Computed values

crystal  space group  case  theory  volume per atom [Å^3/atom]  lab value
TaNb2CN2  C2/m  at 8 GPa  DFT (PBE)  11  -
trigonal ordered InSe0.25S0.75  P-3m1, trigonal  P-3m1-type order, 0% pairs of dissimilar atoms  PBE+D3(BJ)  27  -
cubic PbSbO3  Pm-3m, cubic  -  PET-OMat-S (machine-learned potential)  15  -
β′-AgCd  -  -  rSCAN  19  volume = 18.46 Å³/atom (diffraction)
orthorhombic ordered Ta0.25Nb0.75C  Pmmm, orthorhombic  -  DFT (PBEsol)  11  -
tetragonal Hf2TiO6  I4/mmm, tetragonal  12 GPa  PET-OMAD-S (machine-learned potential)  10  -
orthorhombic Si2Al3  Immm, orthorhombic  -  DFT-LDA  15  -
orthorhombic Co3IrSi8  Cmmm, orthorhombic  4 GPa  DFT (PBE)  13  -
Te3MoO12  P4/mmm  -  DFT (PBE)  15  -
Nd2Fe15Si2  R-3m  -  DFT (PBE)  14  -
rhombohedral Ge7SeTe6  R3, rhombohedral  -  r2SCAN meta-GGA  27  -
orthorhombic Ta5WN6  Pmm2, orthorhombic  -  PET-OMAD-S (machine-learned potential)  11  -